Calculated properties

We ran LAK on MoTaC2 (molybdenum tantalum carbide) (P-3m1, No. 164) and found that its V/N is 11 A^3/atom.
When NaSH (P4/nmm, No. 129) is calculated with TPSS (remark: doubtful: it includes the strain energy of another functional's geometry), the E_f is -0.7 eV atom⁻¹. As measured, NaSH (R-3m) has a formation enthalpy of -0.8253 eV/atom (298.15 K).
When TiSiC2 (R3m) is calculated with PET-OMat-S+D3(BJ) (machine-learned potential), the E_f is -0.1 eV atom⁻¹.
We ran GGA-PBEsol on K2SnGeCl6 (P4/mmm, No. 123) and found that its E_f is -1.3 eV atom⁻¹.
We ran GGA-PBEsol on ordered Ga0.5Al0.5N (R3m, No. 160) and found that its crystal density is 4.737 g/cm³, its ⟨dNN⟩ is 1.905 Å, its lattice constant a is 3.139 Å, its unit-cell edge length c is 15.38 Å and its ⟨d⟩ from the N site to its 4 NNs is 1.922 Å.
We ran PBE+D3(BJ) on WMo3S3Se5 (P3m1, No. 156) (+3% [0001]/[1-100] shear strain) (remark: doubtful: the gap is so narrow that the bands may be inverted) and found that its electron effective mass is 0.63 m0.
We ran LAK on PbZnS2 (lead zinc sulfide) (R-3m, No. 166) (P = 4 GPa) and found that its V/N is 21 A^3/atom.
When a 2D slab of Sn4Se4TeS3 is calculated with GGA-PBE, the VBM depth below vacuum is 5.9 eV.
When Ni4InGe (nickel indium germanide) (P-6m2, No. 187) is calculated with PET-OMat-S (machine-learned potential), the compression modulus is 158 GPa.
When the Fe-Co-Ni compound Fe7Co5Ni2 (P2/m, No. 10) is calculated with MACE-MPA-0 (machine-learned potential) (remark: without LO-TO splitting), the highest Γ-point phonon frequency is 257 1/cm.
When 1T'-TaTe2 (C2/m, No. 12) is calculated with PBE+D3(BJ), the lattice constant a is 14.49 Å, the b lattice parameter is 3.605 Å, the unit-cell edge length c is 9.248 Å, the crystal density is 9.576 g/cm³, the ⟨dNN⟩ is 2.739 Å and the conventional unit-cell parameter β is 110.1 degrees. When it is measured, a = 14.76, b = 3.63, c = 9.32 Å (X-ray diffraction at room temperature, on the paper's own axes) and the density is 9.4 g/cm³ (monoclinic, 298 K).
When CrCuTe2 (chromium copper telluride) (P4/mmm, No. 123) is calculated with PET-OMat-S (machine-learned potential), the modulus of rigidity (Hill average) is 23.46 GPa, the VRH Young's modulus is 62.66 GPa, the elastic modulus C11 is 98.43 GPa, the elastic modulus C12 is 58.56 GPa, the elastic modulus C13 is 32.11 GPa and the elastic modulus C33 is 127.8 GPa.
We ran r²SCAN on YLuSi2O7 (C2/m, No. 12) and found that its electron effective mass is 0.51 m0.
We ran r2SCAN+rVV10 on Cd4Te3S (Cm) and found that its V/N is 32 A^3/atom.
When a 2D slab of ScTeCl (uniaxially strained by +1% along a shortest lattice vector) is calculated with r2SCAN+rVV10, the electron effective mass is 0.86 m0.
We ran r2SCAN+D3(BJ)-ATM on TaNbRu2 (P4mm) (+1.5% biaxial strain in the (110) plane) and found that its density of electronic states g(E) within roughly 0.4 eV on either side of the Fermi level is 0.744 states/eV per atom.